Simulation summary

Calculations on Y2C [Cmcm] with optPBE-vdW yield a density of states within about 0.2 eV of the Fermi energy of 0.905 states/eV per atom and a ΔE relative to R-3m of 82.06 meV atom⁻¹.
With DFT-LDA, we obtain for Ga3Ge [Fm-3m] (remark: doubtful: the k-mesh, or the interpolation on it, may be too coarse) a density of states within about 0.2 eV of the Fermi energy of 0.346 states/eV per atom and a ⟨v_F⟩ of 13.33 10⁵ m/s.
Calculations on Ti4WGa3 [P4/mmm] with TPSS yield a density of states within about 0.2 eV of the Fermi energy of 0.677 states/eV per atom.
With DFT-LDA, we obtain for ScZrW4 [F-43m] a density of states within about 0.2 eV of the Fermi energy of 0.681 states/eV per atom.
With AM05, we obtain for Ti5Ga [Cmmm] (+3% strain applied along the [001] axis) a density of states within about 0.2 eV of the Fermi energy of 1.302 states/eV per atom.
Calculations on W4Nb3 [I4/mmm] with DFT-LDA yield a density of states within about 0.2 eV of the Fermi energy of 0.496 states/eV per atom.
With vdW-DF3-opt1, we obtain for CrW2 [C2/m] (same cell size and shape as VW2) a density of states within about 0.2 eV of the Fermi energy of 0.606 states/eV per atom.
With HSEsol, we obtain for MnCo [Pmma] (+1% equibiaxial strain in (001), other strain components zero) a density of states within about 0.2 eV of the Fermi energy of 0.428 states/eV per atom, a ⟨v_F⟩ of 5.728 10⁵ m/s, an energy relative to the unstrained structure of 5.123 meV atom⁻¹ and an average in-plane stress (tensile positive) of 8.214 GPa.
With DFT-LDA, we obtain for SrMgAl [P4/nmm] a density of states within about 0.2 eV of the Fermi energy of 0.685 states/eV per atom.
Calculations on In2Te [C2/m] ((001) plane strained biaxially by -3%) with HSE06 hybrid DFT yield a density of states within about 0.2 eV of the Fermi energy of 0.273 states/eV per atom.
Calculations on NbMo5PtAl [Pmm2] with r2SCAN+SOC yield a density of states within about 0.2 eV of the Fermi energy of 0.853 states/eV per atom.
Calculations on Ti3NbNi2 [P4/mmm] with BEEF-vdW yield a density of states within about 0.2 eV of the Fermi energy of 1.415 states/eV per atom.
Calculations on WNi2 [P6/mmm] with BEEF-vdW yield a density of states within about 0.2 eV of the Fermi energy of 0.843 states/eV per atom and a ⟨v_F⟩ of 3.980 10⁵ m/s.
With AM05, we obtain for AgCu [Pm-3m] a density of states within about 0.2 eV of the Fermi energy of 0.293 states/eV per atom, a ⟨v_F⟩ of 12.42 10⁵ m/s, an unscreened plasma energy averaged over polarisation directions of 8.951 eV and a mean ρ_0 × λ over crystal directions of 7.515 10⁻¹⁶ Ω m².
With HISS+SOC, we obtain for Zr6CSb [R-3] a density of states within about 0.2 eV of the Fermi energy of 0.297 states/eV per atom.
Calculations on Ca2Pd3Si [R-3m] with DFT (PBEsol) yield a density of states within about 0.2 eV of the Fermi energy of 0.341 states/eV per atom, a G_VRH of 42.68 GPa, a Young's modulus (Voigt–Reuss–Hill average) of 113.1 GPa, a single-crystal elastic constant C11 of 183.3 GPa, a single-crystal elastic constant C12 of 65.56 GPa and a single-crystal elastic constant C13 of 68.86 GPa.
Calculations on Pb2GeSi2 [R-3m] with DFT (PBEsol) yield a density of states within about 0.2 eV of the Fermi energy of 0.328 states/eV per atom.
With vdW-DF-cx, we obtain for Ti5Zn [P4/mmm] a density of states within about 0.2 eV of the Fermi energy of 1.443 states/eV per atom.
With r2SCAN meta-GGA, we obtain for Pd2PtAu [P4/mmm] a density of states within about 0.2 eV of the Fermi energy of 1.470 states/eV per atom and a ⟨v_F⟩ of 2.697 10⁵ m/s.
Calculations on LaAg3Ga [I4mm] with r2SCAN meta-GGA yield a density of states within about 0.2 eV of the Fermi energy of 0.663 states/eV per atom, an unscreened plasma energy averaged over polarisation directions of 4.775 eV, an intraband plasma frequency ω_p (E ∥ ab) of 4.747 eV, an ω_p ∥ c of 4.830 eV, a mean ρ_0 × λ over crystal directions of 12.27 10⁻¹⁶ Ω m² and a ρλ perpendicular to the c-axis of 11.56 10⁻¹⁶ Ω m².
With r2SCAN meta-GGA, we obtain for Cu4AgIn [C2/m] (same cell size and shape as Au4AgIn) a density of states within about 0.2 eV of the Fermi energy of 0.336 states/eV per atom.
With r2SCAN meta-GGA, we obtain for ordered Sn0.2Ge0.8 [Imma] a density of states within about 0.2 eV of the Fermi energy of 0.028 states/eV per atom.
Calculations on BaIrRhC2 [I-4m2] (same cell size and shape as BaIrRhB2) with DFT-LDA yield a density of states within about 0.2 eV of the Fermi energy of 0.338 states/eV per atom.
Calculations on Hf2AuB2 [Cmmm] with r2SCAN+SOC yield a density of states within about 0.2 eV of the Fermi energy of 0.375 states/eV per atom.
Calculations on LaMg2Si2 [I4/mmm] with DFT (PBEsol) yield a density of states within about 0.2 eV of the Fermi energy of 0.444 states/eV per atom, an unscreened plasma energy averaged over polarisation directions of 4.763 eV, an intraband plasma frequency ω_p (E ∥ ab) of 3.751 eV, an ω_p ∥ c of 6.319 eV, a mean ρ_0 × λ over crystal directions of 14.32 10⁻¹⁶ Ω m² and a ρλ perpendicular to the c-axis of 21.61 10⁻¹⁶ Ω m².
With r2SCAN+rVV10, we obtain for V3Cu2 [I4/mmm] (pressurized to 4 GPa) a density of states within about 0.2 eV of the Fermi energy of 0.680 states/eV per atom.
Calculations on SrPt2Ga3 [P6/mmm] with r2SCAN meta-GGA yield a density of states within about 0.2 eV of the Fermi energy of 0.560 states/eV per atom, a G_VRH of 36.73 GPa, a Young's modulus (Voigt–Reuss–Hill average) of 98.80 GPa, a single-crystal elastic constant C11 of 135.5 GPa, a single-crystal elastic constant C12 of 65.53 GPa and a single-crystal elastic constant C13 of 96.94 GPa.
Calculations on Nb2Si [I4/mcm] with r2SCAN+SOC yield a density of states within about 0.2 eV of the Fermi energy of 0.626 states/eV per atom.
Calculations on YbCu2Si2 [I4/mmm] with DFT (PBEsol) yield a density of states within about 0.2 eV of the Fermi energy of 0.292 states/eV per atom.
Calculations on delafossite PdCoO2 (+0.5% strain applied along the [0001] axis) with r2SCAN meta-GGA yield a density of states within about 0.2 eV of the Fermi energy of 0.125 states/eV per atom, an unscreened plasma energy averaged over polarisation directions of 3.739 eV, an intraband plasma frequency ω_p (E ∥ ab) of 4.575 eV, a mean ρ_0 × λ over crystal directions of 23.26 10⁻¹⁶ Ω m², a ρλ perpendicular to the c-axis of 15.54 10⁻¹⁶ Ω m² and an energy relative to the unstrained structure of 0.401 meV atom⁻¹. In experiments on PdCoO2 (R-3m), the plasma energy is 4.13 eV (in the basal plane, at 295 K, from the optical conductivity, on a single crystal). In experiments on unstrained PdCoO2 (R-3m), the plasma energy is 4.09 eV (single crystal, in the basal plane, Drude fit to the optical conductivity).
Calculations on TaTiMo2P4 [Pmm2] with DFT-LDA yield a density of states within about 0.2 eV of the Fermi energy of 0.337 states/eV per atom.
With HISS, we obtain for Nb2IrCo5 [Amm2] a density of states within about 0.2 eV of the Fermi energy of 0.306 states/eV per atom.